First-principles data

With DFT (PBE), we obtain for Pt1 Se1 Te1 (No. 156) an electronic DOS in a window of about ±0.4 eV centered on the Fermi energy of 0.309 states/eV per atom.
Calculations on the (100) face of CoPdGe2 (cobalt palladium germanide) (No. 31) (8.5 Å thin film) with r2SCAN meta-GGA (remark: doubtful: it includes the strain energy of another functional's geometry) yield a surface energy γ of 1.58 J m-2.
Calculations on a 2D slab of In2 S1 Se1 (No. 156) (number of layers: 1) with optB88-vdW yield a cleaving energy of 0.34 J m-2.
With MACE-MPA-0 (machine-learned potential), we obtain for Cd1 Se1 Sn2 Te2 (No. 11) an average volume per atom of 29.7 Å3/atom.
With RPBE, we obtain for the (010) face of PtPdSi2 (platinum palladium silicide) (No. 26) (12.0 Å thin film) an electronic DOS in a window of about ±0.2 eV centered on the Fermi energy of 0.472 states/eV per atom.
Calculations on an Al2 N1 P1(11-20) slab (No. 160) (5.2 Å thin film) with PBEsol+D3(BJ) yield an electron affinity χ of 4.45 eV.
When bulk Ga0.5In0.5Sb (alloy, F-43m) is measured, the band gap is 0.43 eV. Calculations on the (11-20) surface of GaInSb2 (P3m1) (6.8 Å film) with LAK yield a calculated direct band gap of 1.164 eV.
With DFT (PBE), we obtain for HfTi2N3 (hafnium titanium nitride) (No. 139) an electronic DOS in a window of about ±0.2 eV centered on the Fermi energy of 0.373 states/eV per atom, a Hill shear modulus of 168.8 GPa, a VRH-averaged elastic modulus E of 416.9 GPa, a second-order elastic constant C11 of 503.9 GPa, a second-order elastic constant C12 of 196.2 GPa and a second-order elastic constant C13 of 112.8 GPa.
Calculations on Nb substituting for Zr in cubic MnZrF6 (Fm-3m) (1 in 4) with DFT (PBEsol) yield a net spin magnetisation per cell of 21 μB and a largest single-site spin moment (m_max) of 4.568 μB.
Calculations on a zincblende boron arsenide(110) slab (21.9 Å thin film) with PBE+D3(BJ) yield a valence band maximum below the vacuum level of 4.99 eV.
Calculations on substitutional Al on the Ge site in HfGeO4 (hafnium germanate) (No. 88) (25% Al doping) with DFT (PBEsol) yield a net spin magnetisation per cell of 0.994 μB and a largest single-site spin moment (m_max) of 0.074 μB.
In the lab, TiAl3 (γ, I4/mmm) shows a formation enthalpy of -142.3 kJ/mol. Calculations on D023 TiAl3 (I4/mmm) with r2SCAN meta-GGA yield a ΔHf of -0.45 eV per atom.
With PBE+D3(BJ), we obtain for SnSSe (C2/m) a ΔHf of -0.44 eV per atom.
With PW91, we obtain for the (001) face of AgReO4 (silver perrhenate) (No. 88) (5.8 Å thin film) an electron affinity χ of 4.97 eV.
Calculations on Na substituting for Pb in PbF2 (Fm-3m) (1 in 8) with DFT-LDA (remark: doubtful: it includes the strain energy of another functional's geometry) yield a ΔE_sub of 0.79 eV.
Calculations on a 2D slab of CrOCl (chromium(III) oxychloride) with DFT-LDA yield an electron affinity χ of 5.03 eV.
With DFT-LDA, we obtain for a C1 N2 Zr3(10-10) slab (No. 164) (5.6 Å thin film) a WF of 3.89 eV.
Calculations on substitutional Ge on the Al site in AlPO4 (aluminium phosphate) (No. 82) (1/5 substitution) with DFT (PBE) yield a net spin magnetisation per cell of 1 μB and a largest single-site spin moment (m_max) of 0.311 μB.
Calculations on the (11-20) surface of Cd2HgS2Te (P3m1) (4.3 Å film) with PW91 yield a valence band maximum below the vacuum level of 5.64 eV.
Calculations on a WC-type molybdenum mononitride(11-20) slab (7.2 Å thin film) with DFT (PBE) (remark: doubtful) yield an electronic density of states at the Fermi level N(EF) of 0.764 states/eV per atom.
With DFT-LDA, we obtain for Cu substituting for Au in δ-AuSn (P63/mmc) (25% Cu) a lattice parameter a of 4.249 Å, a lattice parameter c of 5.346 Å, a ⟨d⟩ from the doped site to its 8 NNs of 2.679 Å and a relative change in mean atomic volume of -5.138 %.
Calculations on Ta2NbC3 (P-3m1) with LAK yield an electronic DOS in a window of about ±0.4 eV centered on the Fermi energy of 0.296 states/eV per atom.
With DFT (PBE), we obtain for a neutral In-on-Cu antisite (site 3 of 4) in InCu7O4 (C2/m) (24-atom cell, from the pure elements) an E_f of 0.06 eV.
Calculations on the (10-11) surface of GeSb2Te4 (R-3m) (7.3 Å film) with DFT (PBEsol) yield an electronic DOS in a window of about ±0.2 eV centered on the Fermi energy of 0.487 states/eV per atom.
Calculations on a wurtzite indium nitride(11-20) slab (5.3 Å thin film) with MACE-MPA-0+D3(BJ) (machine-learned potential) yield a surface energy γ of 1.68 J m-2.
With DFT (PBE), we obtain for HfZrO4 (P21) a ΔHf of -3.44 eV per atom.
Calculations on a 2D slab of HfTiS4 (hafnium titanium sulfide) (No. 15) (number of layers: 1) with r2SCAN meta-GGA yield an electron affinity χ of 5.56 eV.
Measurements on Al0.5Ga0.5N (alloy, P63mc) find an electronic permittivity of 4.4 (film, in the basal plane, infrared ellipsometry). With DFT-LDA, we obtain for AlGaN2 (aluminum gallium nitride) (No. 123) (remark: doubtful) a ⟨ε∞⟩ of 6.558 and a n∞ (orientational average) of 2.561.
With HSE06@PBE, we obtain for a sheet of BiSbSTe2 (R3m) (3 layers) a calculated direct band gap of 0.614 eV.
Calculations on Se1 Te1 Zn2 (No. 31) with MACE-MPA-0 (machine-learned potential) yield a lowest zone-center optical phonon frequency (negative if imaginary) of 40.84 1/cm.
With PET-OMat-S (machine-learned potential), we obtain for Al substituting for Si (next to 2 Ge, 3 Mo, 3 Si and 2 W) in W2MoGe2Si4 (Cm) (1 in 12) a ΔE_sub of 0.05 eV.
With DFT (PBEsol), we obtain for an orthorhombic molybdenum monoboride(001) slab (4.6 Å thin film) a WF of 4.32 eV.